Computed values

Formula & Symmetry & Case & Method & Remark & Atomic volume [Å³/atom] & expt. \\
\hline
cubic BiSn & Fm-3m & - & PBE+D3(BJ) & - & 31 & - \\
LaYAl2O6 & R32 & - & r²SCAN & - & 11 & - \\
orthorhombic TaVWN$_{3}$ & Amm2 & - & PET-OMAD-S (machine-learned potential) & - & 10 & - \\
fcc nickel & - & - & r²SCAN & - & 11 & volume 10.94 Å³/atom (293 K, diffraction) \\
cubic K$_{6}$NI$_{3}$ & Fm-3m & - & PBEsol+D3 & - & 40 & - \\
rhombohedral ZnPtF$_{6}$ & R-3 & +1% [11-20] uniaxial strain & vdW-DF-cx & - & 12 & unstrained ZnPtF6 (R-3): volume 12.37 Å³/atom (diffraction) \\
cubic Hf$_{3}$NbN$_{4}$ & Pm-3m & - & GGA-PBEsol & - & 11 & - \\
GaBSb2 & P-4m2 & at 4 GPa & GGA-PBE & - & 22 & - \\
CaZn2As2 & P-3m1 & - & r²SCAN & - & 21 & volume 21.03 Å³/atom (diffraction) \\
trigonal CaMn$_{2}$Te$_{3}$ & P-3m1 & - & GGA-PBEsol & not the ground state & 25 & - \\
tetragonal ordered Cd$_{0.2}$Hg$_{0.8}$Se & I-4m2 & - & GGA-PBEsol & - & 29 & - \\
zinc-blende aluminum arsenide & F-43m & (001)-plane biaxial strain: +1% & GGA-PBEsol & - & 24 & unstrained AlAs (F-43m): volume 22.67 Å³/atom (diffraction) \\
hexagonal niobium phosphide & P-6m2 & (0001)-plane biaxial strain: +0.5% & GGA-PBEsol & - & 16 & - \\
InBi & P4/nmm & - & PET-OMAD-S (machine-learned potential) & - & 29 & volume 29.88 Å³/atom (diffraction) \\
Li3VF6 & R-3 & - & PET-OMat-S (machine-learned potential) & - & 11 & Li3VF6 (C2/c): volume 10.46 Å³/atom (diffraction) \\
orthorhombic Cu$_{2}$HgSiTe$_{4}$ & Ama2 & - & r²SCAN & - & 28 & - \\
monoclinic ordered Si$_{0.5}$Ge$_{0.5}$ & Cm & -1.5% [100] uniaxial strain & GFN1-xTB (tight binding) & - & 23 & - \\
hexagonal CaCdZn$_{10}$ & P6/mmm & - & GGA-PBE & - & 18 & - \\
trigonal ordered CdS$_{0.5}$Te$_{0.5}$ & P3m1 & (0001)-plane biaxial strain: +1.5% & PBE+D4 & - & 30 & - \\
SnHg3Se2Te2 & Pm & - & rVV10 & - & 28 & - \\
tetragonal Fe$_{7}$Co$_{4}$Ni$_{3}$ & P4mm & - & MACE-MPA-0 (machine-learned potential) & - & 12 & - \\
tetragonal Cd$_{3}$SeTe$_{2}$ & I-4m2 & (001)-plane biaxial strain: +1.6% & GGA-PBEsol & - & 32 & - \\
trigonal Li$_{13}$Sn$_{5}$ & P-3m1 & -0.8% [1-100] uniaxial strain & GGA-PBEsol & - & 17 & unstrained Li13Sn5 (P-3m1): volume 18.20 Å³/atom (diffraction) \\
Pt & Fm-3m & - & GGA-PBE & - & 16 & volume 15.08 Å³/atom (diffraction) \\